Computed values

evGW0@PBEsol run on γ-lead tetragermanate, [100] axis strained uniaxially by +3.6% (remark: doubtful: the k-points may have missed a band edge, or a crossing of bands) finished: theoretical band gap = 5.36 eV
evGW0@r²SCAN run on rhombohedral K2CdSnCl6 in R3, rhombohedral finished: theoretical band gap = 4.30 eV
LDA run on Ta2WCo9 in R3m finished: theoretical band gap = 0.00 eV
HSEsol run on monoclinic ordered GeTe0.5S1.5 in C2, monoclinic, [010] axis strained uniaxially by +1% finished: theoretical band gap = 2.56 eV
r2SCAN run on cubic RhBiSe in P213, cubic finished: theoretical band gap = 0.42 eV
PBEsol run on monoclinic CdSn5Te6 in C2/m, monoclinic, +3% biaxial (001) strain at constant perpendicular cell length finished: theoretical band gap = 0.00 eV
LDA run on L10 CoPt in P4/mmm, tetragonal, -1.5% (001) biaxial strain finished: theoretical band gap = 0.00 eV [experiment: unstrained CoPt (phase not stated): band gap 0 eV (metallic, no gap)]
HSE06+D3(BJ) run on C10H16N4O4 in P21/c, at 3 GPa finished: theoretical band gap = 4.72 eV
r²SCAN0 run on monoclinic BaSrGeAs2 in P21, monoclinic finished: theoretical band gap = 1.64 eV
r2SCAN run on cubic In7Te in Fm-3m, cubic, [110] axis strained uniaxially by +1.5% finished: theoretical band gap = 0.00 eV
HSE06 run on tetragonal LaLuV2O8 in I-4m2, tetragonal, -2.4% (100) biaxial strain finished: theoretical band gap = 4.47 eV
GW (G0W0@PBE) run on delafossite AgScO2 finished: theoretical band gap = 3.46 eV [experiment: optical gap 3.8 eV (powder, diffuse reflectance)]
HSE06 run on tetragonal Ag4WO5 in I4/m, tetragonal, +1% (001) biaxial strain finished: theoretical band gap = 0.90 eV
r²SCANh run on trigonal Mg3Zn3Se4Te2 in P3m1, trigonal, at the lattice parameters of Mg3Cd3Se4Te2 finished: theoretical band gap = 1.59 eV
GAM run on monoclinic Co7Ga3 in C2/m, monoclinic finished: theoretical band gap = 0.00 eV
LDA run on Ti3NiRh2 in P4/mmm finished: theoretical band gap = 0.00 eV
PBEsol run on orthorhombic ScGa2 in Cmcm, orthorhombic finished: theoretical band gap = 0.00 eV
PBEsol+DMFT run on tetragonal RhPt5Cu4 in P4/mmm, tetragonal finished: theoretical band gap = 0.00 eV
r²SCAN-L run on trigonal V6O in P-31m, trigonal, at the lattice parameters of Ti6O finished: theoretical band gap = 0.00 eV
vdW-DF3-opt1 run on PdCu4 in P42/m finished: theoretical band gap = 0.00 eV
TM run on orthorhombic Ba3SiSe in Imma, orthorhombic finished: theoretical band gap = 0.25 eV
HSE06 run on monoclinic Sr3MoO6 in P21/c, monoclinic finished: theoretical band gap = 3.69 eV
LDA run on AlInB8P6Sb4 in Pm (remark: doubtful: the gap is so narrow that the bands may be crossed or inverted) finished: theoretical band gap = 0.08 eV
HSE06 run on Zr4PtIn2Ga in P4mm finished: theoretical band gap = 0.00 eV